Computed values

Crystal  Symmetry  Case  Method  Result  experiment
Re3Ir4  P63/m  (10-12) surface  DFT (r2SCAN)  work function Φ 5.06 eV  -
SnS  Ama2  -  r2SCAN+rVV10  modulus of rigidity (G) 19 GPa; Young's modulus 46 GPa  SnS (Pnma): shear modulus 23.1 GPa (at room temperature, from the speeds of sound, on a sintered polycrystal), Young's modulus 39.6 GPa (ultrasonic pulse echo)
CaThBi<sub>2</sub>  P4/mmm  -  DFT (r2SCAN)  net magnetic moment μ 0.00 μB/atom  -
NdPdGa  Pnma  -  DFT (r2SCAN)  K<sub>0</sub> 92 GPa  -
Zr6O2N5  R-3m  -  DFT (r2SCAN)  ΔH<sub>f</sub> -2.27 eV per atom  -
ordered AlSb<sub>0.75</sub>As<sub>0.25</sub>  I-42m  -  r2SCAN+rVV10  D<sub>calc</sub> 4.15 g/cm³; energy of cohesion 3.62 eV per atom  -
Ga2SeO6  P42/mnm  -  the study of doping limits (r2SCAN, against HSE06's band edges)  lowest Fermi level attainable by p-type doping, referenced to the VBM 0.56 eV; n-type Fermi-level limit below E<sub>C</sub> -0.28 eV; min(n-type doping limit below CBM, p-type doping limit above VBM) -0.28 eV  -
CaO  P6<sub>3</sub>/mmc  -  hybrid DFT (HSE06)  calculated E<sub>g</sub>^dir 5.83 eV; D<sub>calc</sub> 3.36 g/cm³; formation energy ΔE<sub>cp</sub> relative to the most competing phases 86 meV atom⁻¹  CaO (lime, Fm-3m): density 3.37 g/cm³; CaO (phase not stated): smallest direct gap 6.93 eV (85 K, from exciton states)
Al<sub>32</sub>BiAs<sub>31</sub>  P-43m  -  r2SCANh  calculated VBM–CBM gap 2.08 eV  -
Ba<sub>8</sub>Pd<sub>8</sub>O<sub>23</sub>  P-1  -  DFT (r2SCAN)  K<sub>0</sub> 72 GPa  -
SrPtO<sub>3</sub>  P6<sub>3</sub>cm  -  DFT (r2SCAN)  D<sub>calc</sub> 7.84 g/cm³; formation energy ΔE<sub>cp</sub> relative to the most competing phases 17 meV atom⁻¹; energy of cohesion 4.90 eV per atom  -
TaVS<sub>4</sub>  Pmc2<sub>1</sub>  -  r2SCAN+rVV10  D<sub>calc</sub> 5.14 g/cm³; formation energy ΔE<sub>cp</sub> relative to the most competing phases 9 meV atom⁻¹; energy of cohesion 5.41 eV per atom; DOS at the Fermi level 0.16 per eV per atom  -
CuF2  Pnnm  -  r2SCAN+rVV10  K<sub>0</sub> 55 GPa  -
La2Zr3RuSn2  P4/mmm  -  DFT (r2SCAN)  D<sub>calc</sub> 6.96 g/cm³; formation energy ΔE<sub>cp</sub> relative to the most competing phases 40 meV atom⁻¹; energy of cohesion 5.37 eV per atom; DOS at the Fermi level 0.59 per eV per atom  -
Tl<sub>2</sub>MgS<sub>2</sub>  Ibam  -  r2SCAN+rVV10  ΔH<sub>f</sub> -0.81 eV per atom  -
Ge<sub>2</sub>Ta<sub>2</sub>O<sub>9</sub>  C2/c  -  DFT (r2SCAN)  ΔH<sub>f</sub> -2.46 eV per atom  -